DFT results

HSE06 predicts that BaIn2O2 (space group I41/amd) (using the BaAu2O2 cell parameters) has a density of states within about 0.2 eV of the Fermi level of 0.481 states/eV per atom.
SG4 gives CaNiC2 (space group Amm2) a density of states within about 0.2 eV of the Fermi level of 0.178 states/eV per atom and a mean Fermi velocity of 2.061 10⁵ m/s.
HSEsol gives AlBAsSb (space group R3m) (external pressure of 8 GPa) a density of states within about 0.2 eV of the Fermi level of 0.225 states/eV per atom and a mean Fermi velocity of 11.84 10⁵ m/s.
BEEF-vdW gives Ti5Pb (space group Cmmm) a density of states within about 0.2 eV of the Fermi level of 1.308 states/eV per atom.
HSE06 gives La2BiO2 (space group I4/mmm) (+1.12% shear deformation between [001] and [100]) a density of states within about 0.2 eV of the Fermi level of 0.126 states/eV per atom, an energy relative to the unstrained cell of 0.205 meV/atom and a shear stress of 0.249 GPa.
HSE06 gives MgLa2Al7 (space group P-4m2) a density of states within about 0.2 eV of the Fermi level of 0.461 states/eV per atom.
GFN1-xTB (tight binding) gives 1T-TiS2 (+2.4% shear deformation between [1-100] and [11-20]) a density of states within about 0.2 eV of the Fermi level of 1.661 states/eV per atom, a mean Fermi velocity of 0.492 10⁵ m/s, an energy relative to the unstrained cell of 1.420 meV/atom and a shear stress of 1.093 GPa.
r2SCAN+rVV10 gives Hg5Se4Te (space group R-3m) (remark: doubtful) a density of states within about 0.2 eV of the Fermi level of 0.398 states/eV per atom.
MS-PBEl predicts that B19′ NiTi has a density of states within about 0.2 eV of the Fermi level of 0.561 states/eV per atom and a mean Fermi velocity of 2.617 10⁵ m/s.
r²SCAN predicts that Ir4RhAl5 (space group P4/m) has a density of states within about 0.2 eV of the Fermi level of 0.261 states/eV per atom.
PBEsol predicts that TaNb2TiN4 (space group P3m1) has a density of states within about 0.2 eV of the Fermi level of 0.347 states/eV per atom, a shear modulus (Hill average) of 212.2 GPa, a Young's modulus (Hill average) of 522.9 GPa, an elastic constant C11 of 594.8 GPa, an elastic constant C12 of 204.1 GPa and an elastic constant C13 of 132.7 GPa.
r²SCAN gives CoInSn4 (space group P4/mmm) (using the CoAuSn4 cell parameters) (remark: doubtful) a density of states within about 0.2 eV of the Fermi level of 0.491 states/eV per atom.
TM predicts that CaPt3Cu2 (space group P6/mmm) (using the BaPt3Cu2 cell parameters) (remark: doubtful) has a density of states within about 0.2 eV of the Fermi level of 0.608 states/eV per atom.
PBEsol predicts that L21 MnCo2Sn (+3% uniaxial strain parallel to [110]) has a density of states within about 0.2 eV of the Fermi level of 0.344 states/eV per atom, a mean Fermi velocity of 5.160 10⁵ m/s, a spin polarisation near the Fermi level of 78.84 %, a largest spin moment on one atom of 3.158 μB, an energy relative to the unstrained cell of 8.073 meV/atom and a uniaxial stress, positive in tension of 6.854 GPa. Experimentally, unstrained MnCo2Sn (L2_1, Fm-3m) has an ordered moment of 3.6 μB (for Mn).
TPSS gives L21 MnPd2In (external pressure of 5 GPa) a density of states within about 0.2 eV of the Fermi level of 0.461 states/eV per atom, a mean Fermi velocity of 7.183 10⁵ m/s, a spin polarisation near the Fermi level of -21.99 % and a largest spin moment on one atom of 3.869 μB. As measured, MnPd2In (Fm-3m) at ambient pressure has an ordered moment of 4.3 μB (powder, for Mn, neutron diffraction).
LDA predicts that MnNiCu2 (space group I4/mmm) has a density of states within about 0.2 eV of the Fermi level of 0.489 states/eV per atom, a mean Fermi velocity of 4.667 10⁵ m/s, a spin polarisation near the Fermi level of -5.59 % and a largest spin moment on one atom of 3.287 μB.